NbTaAl2N4O2 [P1], biaxially strained by +2% in the (001) plane | r2SCAN meta-GGA | calculated direct gap E_g,dir 3.156 eV
Pb2Sc2Te5 [Cm] | r²SCAN+rVV10 | calculated direct gap E_g,dir 1.193 eV
Sc3Al2N5 [R-3m] | PW91 | calculated direct gap E_g,dir 1.329 eV
AlGaMgO4 [Imma], -2.4% [100] uniaxial strain | DFT (PBEsol) | calculated direct gap E_g,dir 4.034 eV
CdCl2 [R-3m], -2% [11-20] uniaxial strain | DFT-LDA | calculated direct gap E_g,dir 3.548 eV; vs measured: unstrained CdCl2 (R-3m): band gap 6.4 eV (single crystal, near-normal-incidence reflectance)
Cs2FCl [R-3m] | HSE06@PBE | calculated direct gap E_g,dir 6.279 eV
SnSi3Ge4 [P-43m], +1% biaxial strain in the (001) plane | HSE06@PBE | calculated direct gap E_g,dir 0.635 eV
MoSSe [P63mc] | GW (G0W0@LDA) (remark: doubtful) | calculated direct gap E_g,dir 1.964 eV